Calculated properties

| Formula | Symmetry | Case | expt. | Functional | Remark | Result |
|---|---|---|---|---|---|---|
| KInP₂S₇ | C2 | - | - | HSE06@PBE | - | theoretical E_g (direct) 3.140 eV |
| GdCu₄Al₈ | I4/mmm | - | - | PBE+U | - | maximum spin magnetic moment on a single atom 6.930 Bohr magnetons |
| In₂AsN | P4̄m2 | -2% (001) biaxial strain | - | r2SCAN | - | strain energy E_s 5.788 meV per atom; mean in-plane stress (negative in compression) -1.999 GPa |
| Sc₄InAl₂GaN₈ | P2/m | uniaxial strain ∥ [010]: +1% | - | PBEsol | - | a 5.366 Å; cell parameter along the b axis 3.116 Å; c lattice constant 10.25 Å; mass per unit volume 5.216 g/cm^3; average nearest-neighbour interatomic distance 2.144 Å; minimum first-shell distance around N 2.086 Å |
| LaIr₅ | P6/mmm | - | - | LDA | - | D(E) averaged from about 0.2 eV below to about 0.2 eV above E_F 1.319 states/eV per atom |
| Al2CS | P3m1 | -0.8% biaxial strain in the (11-20) plane | - | MACE-MPA-0 (machine-learned potential) | - | strain energy E_s 1.304 meV per atom; mean in-plane stress (negative in compression) -1.670 GPa |
| TiNbO₄ | R3̄m | - | - | PBEsol | - | net magnetization 0.16 Bohr magnetons per atom |
| PtIrSi2 | Pmn21 | +2% biaxial strain in the (001) plane | - | PBEsol | - | longest Pt–X distance (X = first-shell neighbor) 2.965 Å; relative change in the (001) interplanar spacing -1.734 % |
| Pd₈In₃Sb | P6̄m2 | - | - | MACE-MPA-0 (machine-learned potential) | - | heat of formation -0.48 eV atom⁻¹ |
| TiPtNi₂Si₄ | Pm | at p = 15 GPa | - | LDA | - | a 5.568 Å; cell parameter along the b axis 2.805 Å; c lattice constant 6.256 Å; mass per unit volume 8.036 g/cm^3; average nearest-neighbour interatomic distance 2.322 Å; minimum first-shell distance around Pt 2.414 Å |
| CuO | - | ultrathin sheet | - | LDA | - | D(E) averaged from about 0.2 eV below to about 0.2 eV above E_F 0.648 states/eV per atom |
| CaCuZrO₄ | I4mm | - | - | SevenNet-l3i5 (machine-learned potential) | - | min. optical phonon freq. at Γ (imag. as negative) -53.78 cm^-1 |
| Co₃PdPt₃ | R3 | - | - | EAM (force field) | - | C44 57.58 GPa |
| MoVS₄ | P6̄m2 | +1% (0001) biaxial strain | - | PBE+D3(BJ) | - | a 3.176 Å; c lattice constant 11.77 Å; mass per unit volume 4.441 g/cm^3; average nearest-neighbour interatomic distance 2.379 Å; minimum first-shell distance around Mo 2.404 Å; longest Mo–X distance (X = first-shell neighbor) 2.404 Å |
| Mg₂PCl | R3m | - | - | SevenNet-l3i5+D3(BJ) (machine-learned potential) | - | arithmetic mean of the Voigt and Reuss shear moduli 13.00 GPa; modulus of elasticity (Hill average) 36.05 GPa; C11 90.33 GPa; C12 60.97 GPa; C13 33.76 GPa; C33 61.06 GPa |
| AlB₂ | P6/mmm | - | formation enthalpy = -67 kJ/mol (hexagonal) | r2SCAN | - | heat of formation -0.05 eV atom⁻¹ |
| AuCuSn8 | C222 | -2.4% biaxial strain in the (100) plane | - | PBE | - | D(E) averaged from about 0.2 eV below to about 0.2 eV above E_F 0.415 states/eV per atom; strain energy E_s 9.991 meV per atom; mean in-plane stress (negative in compression) -2.711 GPa |
| BiMn₂VO₇ | Cm | (001)-plane biaxial strain: +2%, cell clamped out of plane | - | PBE | - | maximum spin magnetic moment on a single atom 3.635 Bohr magnetons; strain energy E_s 7.860 meV per atom; mean in-plane stress (negative in compression) 5.178 GPa |
| rutile TiO₂ | P4₂/mnm | - | formation enthalpy = -945 kJ/mol, or -3.26 eV/atom (rutile, 298 K) | r2SCAN | doubtful: it includes the strain energy of another functional's geometry | heat of formation -3.36 eV atom⁻¹ |
| MgCd2Zn5Te8 | P3m1 | - | - | PBE | - | electron effective mass 0.08 m_e |
| MgZn₅O₆ | Cm | - | - | PBE | - | heat of formation -1.62 eV atom⁻¹ |
| MgPbO₂ | - | ultrathin sheet | - | HSE06 | - | theoretical energy band gap 3.64 eV |
| Cr₃C₂N | P6̄2m | +0.8% (0001) biaxial strain | - | PBE | doubtful | a 4.716 Å; c lattice constant 2.586 Å; mass per unit volume 6.468 g/cm^3; average nearest-neighbour interatomic distance 2.032 Å; minimum first-shell distance around Cr 2.028 Å; longest Cr–X distance (X = first-shell neighbor) 2.039 Å |
| In₂O₃ | C2/m | +2% (100) biaxial strain | unstrained In2O3 (Ia-3): optical gap = 3.7 eV (roughly, the onset of strong absorption, above a weak onset, at an unstated temperature) | r2SCAN+D4 | - | theoretical energy band gap 1.44 eV |
| ZnSnO₂ | P4mm | - | - | PBE+D3(BJ) | - | heat of formation -1.13 eV atom⁻¹ |
| Y4Te2Se | R-3m | - | - | r2SCAN | - | theoretical energy band gap 0.00 eV |
| NaYGe₂O₆ | P4/mmm | - | - | HSE06@PBE | - | theoretical energy band gap 2.71 eV |
| SnSiO₄ | C2 | at p = 1.5 GPa | - | PBE0@PBE | - | theoretical E_g (direct) 5.452 eV |
| EuCo₃Ag₂ | P6/mmm | - | - | PET-OMat-S (machine-learned potential) | - | heat of formation 0.17 eV atom⁻¹ |
| GeSi₂N₄ | Cc | uniaxial strain ∥ [010]: -1.6% | - | GFN1-xTB (tight binding) | - | volume per atom 10.8 Å^3/atom |
| W₆CoCu | Pm3̄ | - | - | PBEsol | - | spin polarisation in the vicinity of the Fermi level -22.15 %; maximum spin magnetic moment on a single atom 0.738 Bohr magnetons |
| BaZrS₃ | P6₃/mmc | - | - | PBEsol | - | volume per atom 24.3 Å^3/atom |